{"formula": "lead sulfide (PbS)", "sg": "Cmcm", "xc": "HSE", "theoretical electronic band gap [eV]": 1.64, "experimental value": "PbS (Fm-3m): band gap = 0.42 eV (300 K)"}
{"formula": "RbNaH2", "sg": "P4/nmm", "xc": "HSE", "theoretical electronic band gap [eV]": 3.78}
{"formula": "Li7BaZn", "sg": "Pmm2", "xc": "GGA-PBEsol", "theoretical electronic band gap [eV]": 0.00}
{"formula": "beta-niobium oxynitride", "xc": "HSE", "theoretical electronic band gap [eV]": 2.76, "experimental value": "NbON (P21/c): band gap = 2.1 eV (film)"}
{"formula": "PbY2Te4", "sg": "P2/m", "xc": "r²SCAN+rVV10", "theoretical electronic band gap [eV]": 1.39}
{"formula": "Ba5Ta4S15", "sg": "C2/m", "xc": "HSE", "theoretical electronic band gap [eV]": 1.41}
{"formula": "2H-tungsten ditelluride", "xc": "r²SCAN+rVV10", "theoretical electronic band gap [eV]": 0.97, "experimental value": "WTe2 (1T'): band gap = 0.06 eV (monolayer, film, epitaxial, approximate, spin-orbit gap, STS and ARPES)"}
{"formula": "ordered Hf0.5Zr0.5S3", "sg": "Pm", "xc": "HSE06+D3", "theoretical electronic band gap [eV]": 1.86}